First-principles data

[PBEsol] Ta (Im-3m), (001) surface, 4.9 Å film: calculated band gap = 0.0 eV; vs experiment: bulk Ta (Im-3m): band gap 0 eV (a metal, no gap)
[PBE] Hf3ZrO8 (P1): mean distance from Zr to its 7 nearest neighbours = 2.177 Å
[PBEsol] RbK5Cl6 (rubidium potassium chloride) (C2/m, No. 12), (0 1 0) surface plane, 20.0 Å film: ionization energy = 5.8 eV
[PBEsol] Na3AuS2 (sodium gold sulfide) (R-3c, No. 167): calculated widest gap near the Fermi level = 2.333 eV, calculated gap between filled and empty levels = 2.333 eV